optB86b-vdW run on GaInSe2 [#187] finished: average volume per atom = 27.3 Å^3/atom
revPBE+D3(BJ) run on Ag5I2PS4 [#38] (remark: doubtful) finished: orientationally averaged effective hole mass (harmonic average) = 0.911 m₀
HSE06@PBE run on Bi3LiSe6Tl2 [#12], under biaxial strain of +1.5% in the (010) plane finished: calculated lowest direct band-gap energy E_dir = 1.129 eV
DFT-LDA run on PtPdSi2 [Pmn21], +1.6% biaxial strain in the (001) plane finished: unit-cell edge length a = 3.584 angstrom, lattice parameter b = 5.630 angstrom, unit-cell edge length c = 5.863 angstrom, ρ = 10.04 g/cm^3, average nearest-neighbour interatomic distance = 2.423 angstrom, shortest Pt–X distance (X in the first shell) = 2.431 angstrom
DFT (PBEsol) run on CoSb2 [#58] finished: average volume per atom = 19.6 Å^3/atom
DFT (PBEsol) run on BiTeI, sheet finished: calculated lowest direct band-gap energy E_dir = 1.921 eV
MEAM (force field) run on AlN [Fm-3m], -3% biaxial strain in the (001) plane, other dimensions held (remark: without LO-TO splitting) finished: maximum zone-center phonon frequency (no LO-TO splitting) = 606 cm-1 [experiment: AlN (F-43m): highest zone-centre phonon 646 cm⁻¹ (film, infrared spectroscopic ellipsometry)]
r2SCAN meta-GGA run on CrLaO6Te [#163], +0.75% strain applied along the [11-20] axis finished: magnetization M = 0.33 μ_B/atom
GFN1-xTB (tight binding) run on MoNbSe8W2 [#44], at p = 3 GPa finished: electronic density of states near the Fermi level (within about 0.4 eV) = 0.315 states/eV per atom
HSE06@PBE run on paraelectric SbSI [Pnma] finished: calculated lowest direct band-gap energy E_dir = 2.409 eV [experiment: smallest direct gap 1.88 eV (paraelectric, along c, 298 K, E parallel to c, absorption edge)]
DFT (PBE) run on Al2GaInO6 [#187] finished: electron band mass = 0.25 m₀
DFT (PBE) run on HfZrN2Cl2, sheet finished: calculated band gap = 2.09 eV
r2SCAN meta-GGA run on C3O8Sn [#5] finished: heat of formation = -1.09 eV per atom
WC run on NbO6Sr2Zr [#123] (remark: doubtful: it includes the strain energy of another functional's geometry) finished: heat of formation = -3.23 eV per atom
DFT (PBE) run on CaMnPb2 [#119] finished: magnetization M = 0.00 μ_B/atom
MACE-MPA-0+D3(BJ) (machine-learned potential) run on GeO5SrTi [#14], under biaxial strain of -2.4% in the (001) plane finished: average volume per atom = 12.5 Å^3/atom [experiment: unstrained GeO5SrTi (P21/c): volume 12.75 Å³/atom (diffraction)]
r2SCAN meta-GGA run on beta-N4Si3 finished: electron band mass = 0.49 m₀ [experiment: N4Si3 (amorphous): electron mass 0.5 m_e (film, approximate value)]
r2SCAN meta-GGA run on rock-salt CTi [#225] finished: electronic density of states near the Fermi level (within about 0.2 eV) = 0.126 states/eV per atom
r2SCAN meta-GGA run on Mo2SSe7W2 [#156], under biaxial strain of -2.4% in the (0001) plane finished: electron band mass = 0.52 m₀
DFT (PBE) run on AsIn3PSb [#8], under biaxial strain of -1.2% in the (100) plane finished: average volume per atom = 30.6 Å^3/atom
DFT (PBEsol) run on CoAg [P3m1], -1% biaxial strain in the (0001) plane finished: magnetization M = 0.84 μ_B/atom
HSE06 hybrid DFT run on ZrS2 [P21/c] finished: calculated band gap = 1.50 eV [experiment: ZrS2 (P-3m1): band gap 1.7 eV]
MACE-MPA-0 (machine-learned potential) run on post-perovskite F3NaNi finished: average volume per atom = 11.7 Å^3/atom [experiment: volume 11.26 Å³/atom (293 K, diffraction)]
r2SCAN meta-GGA run on spinel Mg2O4Si finished: calculated band gap = 5.98 eV [experiment: Mg2O4Si (forsterite, Pnma): band gap 8.7 eV (300 K, normal-incidence specular reflectance)]
HSEsol run on BiHf2KO6 [#38] finished: calculated band gap = 4.95 eV
DFT (PBE) run on BaBiBrO2 [#107], uniaxial ε_[110] = +2%, ε⊥ = 0 finished: calculated band gap = 1.79 eV
DFT (PBEsol) run on orthorhombic tridymite (O2Si) [#20], under biaxial strain of +1.5% in the (001) plane finished: longest center-to-vertex distance in the Si coordination polyhedron = 1.621 angstrom, lattice strain Δd/d0 of the (001) planes = 0.150 %
GFN1-xTB (tight binding) run on TaRu11 [R32] finished: wavenumber of the lowest-lying optical phonon at the Brillouin zone centre (negative if imaginary) = 104.3 cm-1
r2SCAN meta-GGA run on CoGeO4V [#62] finished: magnetization M = 0.00 μ_B/atom
RPBE run on SSeV, sheet, lattice fixed to that of TiSSe finished: maximum local spin moment = 1.113 Bohr magnetons
DFT-LDA run on Ge2ZrTiO6 [P4/mmm] finished: average volume per atom = 12.3 Å^3/atom
PBE+U run on elpasolite CrF6KRb2 finished: heat of formation = -3.12 eV per atom